Simulation summary

crystal  symmetry  method  result  observed
CdAs2  No. 98  r2SCAN meta-GGA  r2SCAN-calculated ε_inf 12.46  electronic permittivity = 10 (high-frequency reflectivity)
Cd2As3I  No. 15  HSE06 hybrid DFT  mean atomic volume 27.3 Å3/atom  volume = 26.35 Å³/atom (diffraction)
Tl4Ba  No. 12  r2SCAN meta-GGA  ΔHf -0.32 eV atom⁻¹  -
Pt2NaS3  No. 166  r2SCAN+rVV10  volumetric mass density 7.02 g/cm3; energy relative to competing phases 11 meV per atom; atomization energy per atom 4.47 eV atom⁻¹  -
CaNH  No. 160  r2SCAN+rVV10  net spin moment 0.00 μB per atom  -
orthorhombic MgSiN2  Pna21  GW (G0W0@r2SCAN)  calculated VBM–CBM gap 6.28 eV  band gap = 5.6 eV (X-ray emission and absorption)
LaY  I41/amd  GGA-PBEsol  volumetric mass density 5.77 g/cm3; total DOS at the Fermi energy 1.93 per eV per atom  -
rutile SnO2  No. 136  a calculation of effective masses (r2SCAN on HSE06's structure, without spin-orbit coupling)  r2SCAN-calculated average mh* 1.58 m_0; m*_DOS,e 0.22 m_0; effective electron mass mn* in the direction of lowest mass 0.20 m_0; electron effective mass in the heaviest direction 0.24 m_0; m*_DOS,h 1.51 m_0; hole effective mass in the lightest direction 1.44 m_0  electron mass = 0.3 m_e (density-of-states)